{"compound": "Al2Ga3N3P2", "space_group": "R3m", "method": "PET-OMAD-S (machine-learned potential)", "remark": "doubtful: it includes the strain energy of another functional's geometry", "formation energy [eV/atom]": -0.42}
{"compound": "CdInGaSe4", "space_group": "I-4", "system": "-4.5% biaxial strain in the (110) plane", "method": "PBE+SOC", "electron effective mass [m_e]": 0.11}
{"compound": "KRbSn2O3", "space_group": "R-3m", "system": "+0.8% biaxial strain in the (0001) plane", "method": "DFT-LDA", "remark": "doubtful", "mean electronic relative permittivity": 5.647}
{"compound": "InAl3P4", "space_group": "R3m", "system": "+0.75% biaxial strain in the (10-10) plane", "method": "WC", "hole mass (harmonic mean over directions) [m_e]": 0.343, "energy relative to the unstrained cell [meV/atom]": 1.183, "mean in-plane stress, positive in tension [GPa]": 1.139}
{"compound": "SrZn2PAs", "space_group": "P4mm", "method": "r2SCAN meta-GGA", "formation energy [eV/atom]": -0.70}
{"compound": "V6Cu2CO", "space_group": "P4/mmm", "method": "DFT (PBE)", "lattice constant a [Å]": 3.925, "lattice constant c [Å]": 7.834, "density [g/cm³]": 6.338, "mean distance to the nearest neighbour [Å]": 2.122, "shortest distance from O to its first shell of neighbours [Å]": 1.959, "longest distance from O to its first shell of neighbours [Å]": 1.963}
{"compound": "wurtzite CdS", "space_group": "P63mc", "method": "PBE+D3", "lowest optical phonon at the zone centre (negative if imaginary) [cm⁻¹]": 40.00}
{"compound": "MgSe", "space_group": "P63mc", "method": "DFT (PBE)", "remark": "without LO-TO splitting", "highest zone-center phonon [cm-1]": 313}
{"compound": "MgZnGe2O4", "space_group": "Cm", "method": "r2SCAN meta-GGA", "formation energy [eV/atom]": -1.59}
{"compound": "Pb2AlTaO6", "space_group": "P4/mmm", "system": "+1% biaxial strain in the (001) plane", "method": "GW (G0W0@PBE)", "theoretical smallest direct gap [eV]": 2.674}
{"compound": "matlockite-type BaHCl", "method": "PET-OMAD-S (machine-learned potential)", "volume [Å³/atom]": 22.4, "experiment": "volume = 23.29 Å³/atom (diffraction)"}
{"compound": "zincblende GaP", "system": "+2.4% biaxial strain in the (001) plane, other dimensions held", "method": "PBE+D3", "remark": "without LO-TO splitting", "highest zone-center phonon [cm-1]": 339, "experiment": "unstrained GaP (zincblende, F-43m): highest zone-centre phonon = 365 cm⁻¹ (quoted experimental phonon frequency)"}
{"compound": "Mn3IrN", "space_group": "Pm-3m", "method": "DFT (PBEsol)", "remark": "doubtful", "volume [Å³/atom]": 10.3, "experiment": "volume = 11.98 Å³/atom (diffraction)"}
{"compound": "Li2Ni2SeO6", "space_group": "C2/m", "method": "PBE+U", "volume [Å³/atom]": 10.1}
{"compound": "3C-SiC", "method": "DFT (PBEsol)", "theoretical band gap [eV]": 1.26, "experiment": "band gap = 2.36 eV (3C, 298 K)"}
{"compound": "skutterudite IrSb3", "system": "-2.4% uniaxial strain along [111], other dimensions held", "method": "DFT (PBEsol)", "remark": "without LO-TO splitting", "highest zone-center phonon [cm-1]": 225}
{"compound": "Ni2GaBi", "space_group": "Pmn21", "system": "+1.5% uniaxial strain along [001], other dimensions held", "method": "DFT (PBEsol)", "theoretical band gap [eV]": 0.00}
{"compound": "Ga4Te3Se", "space_group": "P3m1", "system": "+3% uniaxial strain along [0001], other dimensions held", "method": "r2SCAN+D3(BJ)", "theoretical smallest direct gap [eV]": 0.899}
{"compound": "TiSi2O6", "space_group": "C2", "system": "-0.75% biaxial strain in the (001) plane", "method": "r2SCAN+D3(BJ)", "volume [Å³/atom]": 13.6}
{"compound": "YLuTa2O8", "space_group": "C2", "system": "+2.4% biaxial strain in the (001) plane, other dimensions held", "method": "HSE06@PBE", "theoretical smallest direct gap [eV]": 6.228}
{"compound": "rock-salt PbTe", "space_group": "Fm-3m", "method": "HSE06 hybrid DFT", "theoretical smallest direct gap [eV]": 1.117, "experiment": "smallest direct gap = 0.32 eV (rocksalt, 300 K)"}
{"compound": "HfTaB2", "space_group": "P4/mmm", "system": "on the lattice of HfTaC2", "method": "MACE-MPA-0 (machine-learned potential)", "lowest optical phonon at the zone centre (negative if imaginary) [cm⁻¹]": 122.7}
{"compound": "RuNbO4", "space_group": "Cmmm", "system": "+2.25% shear strain between [100] and [010]", "method": "DFT (PBE)", "magnetic moment [μB/atom]": 0.17}
{"compound": "InGaP2", "space_group": "P3m1", "method": "PET-OMat-S (machine-learned potential)", "elastic constant C44 [GPa]": 31.67}